First-principles data

According to HSE, NaCuS (sodium copper sulfide) in P4/nmm, tetragonal (+3% biaxial strain in the (001) plane) has a calculated electronic band gap of 1.60 eV.

Experiment gives unstrained HgSe (F-43m) a band gap of 0.0 eV (zero-gap material). According to HSEsol, zinc-blende HgSe in F-43m, cubic (on the lattice of CdSe) has a calculated electronic band gap of 0.00 eV.

At the HSE level, Bi₃SbTe₆ in Pm, monoclinic shows a calculated electronic band gap of 0.70 eV.

In experiments on GeBi2Te4 (alloy, R-3m), the band gap is 0.18 eV (10 K, photon-energy-dependent ARPES). At the PBE0 level, GeBi₂Te₄ in I-4m2, tetragonal (remark: doubtful: the step to a band edge, which was taken from another method's bands, may not hold here) shows a calculated electronic band gap of 0.93 eV.

At the revTPSS level, TiTaNi2Al4 in Pmm2 (+0.75% shear strain between [001] and [010]) shows a calculated electronic band gap of 0.00 eV.

When unstrained ZnS (6H, P63mc) is measured, the band gap is 3.84 eV. At the HSE06@PBE level, 6H-ZnS (-4.5% uniaxial strain along [0001], other dimensions held) shows a calculated electronic band gap of 3.25 eV.

At the LDA (VWN) level, HfZr2TiN4 in Pmm2 shows a calculated electronic band gap of 0.00 eV.

According to GGA-PBE, Cu₇Ga intermetallic in P2/m, monoclinic has a calculated electronic band gap of 0.00 eV.